DFT results

Task: estimate the r²SCAN result for InLi$_2$Pt (space group F$\bar{4}$3m, cubic).
Answer: electronic DOS in a window of about ±0.2 eV centered on the Fermi energy 0.339 states/eV per atom and mean Fermi speed 9.200 10⁵ m/s

Task: estimate the r²SCAN result for Hf2N2O (space group P-1).
Answer: ΔE vs. P2/c order 10.17 meV/atom

In the lab, unstrained MgO3Ti (geikielite, R-3) shows a band gap of 3.7 eV.
Task: estimate the PBE result for MgO$_3$Ti (space group C2/m, monoclinic) ((001)-plane biaxial strain: +3%).
Answer: theoretical bandgap 2.77 eV

As measured, unstrained HfO2 (P21/c) has a band gap of 5.9 eV.
Q: What does PBE give for baddeleyite-type HfO$_2$ ((001)-plane biaxial strain: +2%)?
A: The theoretical bandgap is 3.94 eV.

When Br2Ca (Pnnm) is measured, the volume is 32.74 Å³/atom (diffraction).
Task: estimate the PBE+D3(BJ) result for Br$_2$Ca (space group P$\bar{3}$m1, trigonal).
Answer: volume per atom 32.0 Å3/atom

Q: What does LDA give for a sheet of MoReSe$_4$ (uniaxially strained in-plane by +0.8%, normal to a shortest lattice vector)?
A: The electronic DOS in a window of about ±0.2 eV centered on the Fermi energy is 0.483 states/eV per atom.

Task: estimate the PBEsol result for BaSrZrTiO6 (space group P42/m).
Answer: ΔH$_f$ -3.31 eV atom⁻¹

Q: What does PBE give for S$_5$TaV (space group I4mm, tetragonal) (external pressure of 1.5 GPa)?
A: The electronic DOS in a window of about ±0.2 eV centered on the Fermi energy is 0.557 states/eV per atom.

Q: What does r²SCAN+D3(BJ) give for Mo4S7Se (space group Cm) (+1.6% biaxial strain in the (100) plane, other dimensions held)?
A: The total energy per atom referenced to zero strain is 7.615 meV/atom and the average of the two in-plane principal stresses (tension taken as positive) is 4.301 GPa.

Q: What does PBEsol give for TaMoS3Se (space group P3m1) (+1.6% biaxial strain in the (0001) plane, other dimensions held)?
A: The theoretical bandgap is 0.00 eV.

Task: estimate the rigid-ion Morse (force field) result for Ba$_4$O$_5$Sr (space group I4/mmm, tetragonal).
Answer: elastic stiffness constant C$_{44}$ 18.58 GPa

Task: estimate the r²SCAN+rVV10 result for TaSnS3Se (space group P3m1).
Answer: electronic DOS in a window of about ±0.2 eV centered on the Fermi energy 0.334 states/eV per atom

Q: What does HSE06 give for orthorhombic FeSe (space group Cmme, orthorhombic) ((001)-plane biaxial strain: -0.75%)?
A: The maximum site-projected spin moment is 3.158 μB.

Task: estimate the AM05 result for Ge$_2$NiPt$_3$Si$_2$ (space group Pm, monoclinic) ((010)-plane biaxial strain: +1.6%).
Answer: electronic DOS in a window of about ±0.2 eV centered on the Fermi energy 0.310 states/eV per atom

Q: What does optB88-vdW give for HgZnSn2O6 (space group R3) (+2.4% biaxial strain in the (0001) plane)?
A: The theoretical lowest direct bandgap is 0.393 eV.

Q: What does MS2 give for CGePbSn (space group P3m1, trigonal) (remark: doubtful: it includes the strain energy of another functional's geometry)?
A: The ΔH$_f$ is 0.76 eV atom⁻¹.

Task: estimate the LDA result for NbS$_4$Sb (space group P$\bar{6}$m2, hexagonal) ((0001)-plane biaxial strain: +2%).
Answer: lowest zone-center optical phonon frequency (negative if imaginary) 31.91 cm-1

Task: estimate the PBE result for Au$_2$Cu$_2$InSn (space group I4mm, tetragonal).
Answer: ΔH$_f$ -0.08 eV atom⁻¹

Task: estimate the MACE-MPA-0 (machine-learned potential) result for Ag$_2$AlCo (space group Fm$\bar{3}$m, cubic).
Answer: elastic stiffness constant C$_{11}$ 117.5 GPa, elastic stiffness constant C$_{12}$ 124.4 GPa and elastic stiffness constant C$_{44}$ 85.23 GPa

Task: estimate the PBEsol result for Ti5Al2C3 (space group R-3m) (+2% uniaxial strain along [1-100]).
Answer: avg. transverse strain ε$_T$ -0.353 %

Q: What does HSE06@PBE give for InGaAlN3 (space group Cm) (+2.4% biaxial strain in the (010) plane)?
A: The theoretical bandgap is 1.86 eV.

Q: What does PBE give for BrGeI$_2$Rb (space group Cm, monoclinic) (uniaxial strain ε = +3.6% along [001])?
A: The theoretical lowest direct bandgap is 1.544 eV.

Task: estimate the PBE result for CHfNTi (space group P4/mmm, tetragonal) ((001)-plane biaxial strain: +2%).
Answer: lowest zone-center optical phonon frequency (negative if imaginary) 192.7 cm-1

Q: What does SCAN give for InLiS$_2$ (space group P3m1, trigonal) (remark: doubtful: it includes the strain energy of another functional's geometry)?
A: The ΔH$_f$ is -1.05 eV atom⁻¹.

Q: What does PET-OMat-S (machine-learned potential) give for CsLiN$_2$Sn (space group P$\bar{4}$m2, tetragonal) ((001)-plane biaxial strain: -0.5%)?
A: The volume per atom is 19.7 Å3/atom.

Q: What does MACE-MPA-0 (machine-learned potential) give for Fe7CoNi6 (space group P4/mmm)?
A: The volume per atom is 11.4 Å3/atom.

Q: What does PBE give for tetragonal S$_2$Si ((001)-plane biaxial strain: -0.8%)?
A: The static dielectric constant κ is 7.5.

Task: estimate the PET-OMat-S (machine-learned potential) result for Al$_4$NiRu (space group R$\bar{3}$m, rhombohedral) (biaxially strained by +3% in the (10$\bar{1}$0) plane, cell otherwise fixed).
Answer: total energy per atom referenced to zero strain 21.59 meV/atom and average of the two in-plane principal stresses (tension taken as positive) 6.720 GPa

Q: What does PW91 give for CHf$_2$N$_2$Zr$_2$ (space group R3m, rhombohedral) ((0001)-plane biaxial strain: -0.75%)?
A: The electronic DOS in a window of about ±0.2 eV centered on the Fermi energy is 0.386 states/eV per atom.

Task: estimate the PBE result for Br$_6$CdCs$_2$Pb (space group Fm$\bar{3}$m, cubic) ((001)-plane biaxial strain: -1%).
Answer: theoretical bandgap 1.72 eV

Task: estimate the PBEsol result for Nb$_3$Pb$_2$Ta$_3$ (space group R32, rhombohedral).
Answer: electronic DOS in a window of about ±0.2 eV centered on the Fermi energy 1.207 states/eV per atom

Q: What does PBEsol give for CsF$_6$TiTl (space group P3m1, trigonal) (uniaxial strain ε = -1% along [11$\bar{2}$0])?
A: The total energy per atom referenced to zero strain is 0.184 meV/atom and the uniaxial stress (tension positive) is -0.238 GPa.